First-principles data

PbSiGe2 (Amm2) (+0.8% uniaxial strain along [100]) was studied in PBEsol, where its calculated bandgap equals 0.00 eV.
Within evGW@r²SCAN, monoclinic Ag2HgSnSTe3 (No. 8) (remark: doubtful) is found to have a calculated bandgap of 0.17 eV.
tetragonal Sb2CrO2S3 (No. 139) ((101)-layered antiferromagnetic order) was studied in HISS, where its calculated bandgap equals 0.00 eV.
Within DD-PBE0, tetragonal BaLiSeF (No. 129) is found to have a calculated bandgap of 4.76 eV.
cubic P (No. 205) was studied in HSE06+D3(BJ), where its calculated bandgap equals 1.97 eV. As measured, P (black phosphorus (orthorhombic), Cmce) has a band gap of 0.33 eV (4.4 K, scanning tunneling spectroscopy).
Within rSCAN, YSe2 (C2/m) (on the lattice of ScSe2) is found to have a calculated bandgap of 0.00 eV.
Within HSE06, monoclinic Pd8InSn2 (No. 12) is found to have a calculated bandgap of 0.00 eV.
monoclinic ordered Y2Si2.5Ge0.5 (No. 12) (+1% [001] uniaxial strain) was studied in AM05, where its calculated bandgap equals 0.00 eV.